Calculated properties

Crystal  Symmetry  Case  Method  Remark  Result  measured
InS  -  sheet  r²SCAN+D3(BJ)  -  calculated widest gap near the Fermi level 2.118 eV; calculated gap between filled and empty levels 2.118 eV  -
iron(111)  Fm-3m, No. 225  thickness t = 5.9 Å  PET-OMat-S (machine-learned potential)  -  surface energy 2.53 J/m²  Fe (phase not stated): mean surface energy = 2.08 J/m² (at the melting point)
As2BaGa2(010)  P21/c, No. 14  thickness t = 15.2 Å  PET-MAD-S 1.6+D3(BJ) (machine-learned potential)  -  surface energy 1.01 J/m²  -
CNb2S(010)  Imm2, No. 44  thickness t = 9.5 Å  PBE  -  density of states within about 0.2 eV of the Fermi level 0.599 states/eV per atom  -
Ho3N4Sc  Pm-3m, No. 221  -  PBEsol  not the ground state  lattice constant a 4.726 Å  -
potassium hexachloropalladate(IV)  Fm-3m, No. 225  (111) surface plane, thickness t = 17.2 Å  PET-OMat-S+D3(BJ) (machine-learned potential)  -  surface energy 0.18 J/m²  -
orthorhombic tridymite (silica)  C2221, No. 20  (110) surface plane, thickness t = 8.8 Å  HSE06@PBE  -  ionization potential 8.48 eV  SiO2 (amorphous): ionisation energy = 9.4 eV
ZrTi4N5  I4/m  (001) surface, 4.3 Å film  PBEsol  -  work function 2.55 eV  -
Ti3MoSi4  Pmmm  Nb substituting for Mo, under -1.5% of biaxial strain in the (010) plane (on the ordered crystal's own axes), 1 in 4  PBE  -  density of states within about 0.4 eV of the Fermi level 0.594 states/eV per atom  -
MgZnO2  R-3m  (11-20) surface, 6.0 Å film  PBE  -  ionization potential 4.49 eV  -
L10 NiPd(110)  -  thickness t = 11.3 Å  PBEsol  -  surface energy 2.07 J/m²  -
MoN2Ti  P-6m2, No. 187  substitutional S on the N site (S_N), 1 out of 18  PBEsol  -  substitution energy 3.02 eV  -
CoFe2Ni(010)  Cm, No. 8  thickness t = 3.8 Å  LDA  -  work function 4.28 eV  -
InLi2Pd  F-43m, No. 216  substitutional Ga on the In site (Ga_In), 1 out of 8  PET-OMat-S (machine-learned potential)  -  substitution energy -0.16 eV  -
niobium pentoxide  C2/m, No. 12  -  PBE  doubtful  volume 18.2 Å³ per atom  Nb2O5 (C2/c): volume = 11.91 Å³/atom (diffraction)
AsSb3Sc4Se8Te4  R3m, No. 160  -  r²SCAN+D3(BJ)  -  mean electron mass 0.44 electron masses  -
Co2PtAl  Pmmm  (110) surface, 6.4 Å film  PBE  doubtful: it includes the strain energy of another functional's geometry  surface energy 1.66 J/m²  -
Ga2NP  P3m1, No. 156  neutral O in an interstitial position (O_i), -4.5% biaxial (0001) strain, 36-atom supercell, elemental reference states  PBE  -  defect formation energy -1.34 eV  -
Cr2N5Ti3  R-3m, No. 166  -  PBEsol  not the ground state; doubtful: it includes the strain energy of another functional's geometry  energy of formation -1.37 eV per atom  -
InGaS2  P63mc  -  LDA  without LO-TO splitting  top optical phonon 333 cm⁻¹  -
zinc germanium nitride(010)  P21/c, No. 14  thickness t = 12.7 Å  r2SCAN  -  calculated band gap 1.81 eV  bulk ZnGeN2 (Pna21): band gap = 3.2 eV (powder, diffuse reflectance at room temperature)
GeLaSi  I-4m2, No. 119  -  r2SCAN  doubtful: it includes the strain energy of another functional's geometry  energy of formation -0.71 eV per atom  -
NiB  Cmcm  -  PBEsol  -  lattice constant a 2.894 Å; lattice constant b 7.306 Å; lattice constant c 2.967 Å; density 7.357 g/cm³; mean distance to the nearest neighbour 1.934 Å; shortest distance between two atoms 1.787 Å  a = 2.93 Å (oC8, on the paper's own axes), density = 7.195 g/cm³ (X-ray)
CuPt-ordered In0.5Ga0.5P  -  -  PBE  -  calculated smallest direct gap 0.767 eV  band gap = 1.8 eV (CuPt-ordered, 298 K, approximate, spontaneously ordered sample)
TiZrN2  P4/mmm  (110) surface, 11.0 Å film  r²SCAN+SOC  -  density of states within about 0.2 eV of the Fermi level 0.433 states/eV per atom  -
rock salt sodium fluoride(001)  Fm-3m, No. 225  thickness t = 6.9 Å  SCAN  -  electron affinity 0.71 eV  -
GeSi4Sn(010)  Imm2, No. 44  H-passivated thin film, t = 8.0 Å  PBEsol  -  electron affinity 3.67 eV  -
Al4CuPt  R-3m, No. 166  -  r²SCAN+SOC  -  density of states within about 0.4 eV of the Fermi level 0.338 states/eV per atom  -
Hf3N6O2SZr3  Cm, No. 8  -  r2SCAN  -  energy of formation -2.21 eV per atom  -
Al3CoCu2  P4/mmm, No. 123  neutral Co antisite on the Al site (Co_Al) (next to 6 Al and 8 Cu), 24 atoms per supercell  PBEsol  -  mean outward shift of the defect site's first shell of neighbours -0.021 Å; largest shift of a host atom 0.062 Å  -
PdZnP4  Pc  Cu substituting for Pd, 1 in 4  PBEsol  -  calculated widest gap near the Fermi level 0.496 eV; calculated gap between filled and empty levels 0.000 eV  -
titanium dioxide  -  (001) surface slab, thickness ≈ 9 Å  PBE  -  calculated band gap 2.69 eV  -